Computed values

We ran DFT (PBE) on PdAuSn$_8$ (C222) ((001) biaxial strain, ε = -1%) and found that its volume is 26.0 Å³/atom.
We ran r2SCAN+D3(BJ) on VReSTe$_3$ (P3m1) (under 2 GPa) and found that its volume is 21.6 Å³/atom.
We ran DFT (PBEsol) on ilmenite NaSbO3 (R-3) (+1% biaxial strain in the (0001) plane) and found that its volume is 13.3 Å³/atom. Experimentally, unstrained NaSbO3 (R-3) has a volume of 12.92 Å³/atom (diffraction).
When Ga2O3 (R-3) is calculated with DFT (PBEsol), the volume is 10.2 Å³/atom. Experiment gives Ga2O3 (C2/m) a volume of 10.44 Å³/atom (273 K, diffraction).
We ran DFT (PBEsol) on GaAlNP (P3m1) and found that its volume is 15.2 Å³/atom.
When KSrCO$_3$F (P$\bar{6}$m2) ((0001) biaxial strain, ε = +1%) is calculated with DFT (PBEsol), the volume is 16.1 Å³/atom. As measured, unstrained KSrCO3F (P-6m2) has a volume of 16.07 Å³/atom (293 K, diffraction).
When PbNbO$_3$ (Pm$\bar{3}$m) is calculated with MACE-MPA-0 (machine-learned potential), the volume is 14.0 Å³/atom.
When BaSi (Cmcm) is calculated with DFT (PBEsol), the volume is 30.5 Å³/atom. Experiment gives it a volume of 30.97 Å³/atom (diffraction).